compound, symmetry, case, theory, result, expt.
orthorhombic CsPbBr3, Pnma, +1.2% biaxial strain in the (001) plane, PBEsol, total energy per atom referenced to zero strain 0.827 meV atom⁻¹; ⟨σ∥⟩ (tension positive) 0.311 GPa, -
Pt2CdZn, P4/mmm, -, vdW-DF, N(E) within ~0.2 eV of EF 0.218 states/eV per atom; avg. Fermi velocity vF 10.95 10⁵ m/s, -
SiC, "P6_3/mmc, hexagonal", -, PBEsol, cell volume per atom 8 Å³/atom, SiC (R3m): volume 10.36 Å³/atom (diffraction)
antiperovskite PdCu3N, -, (110) plane strained biaxially by +3%, rSCAN, N(E) within ~0.2 eV of EF 0.098 states/eV per atom, -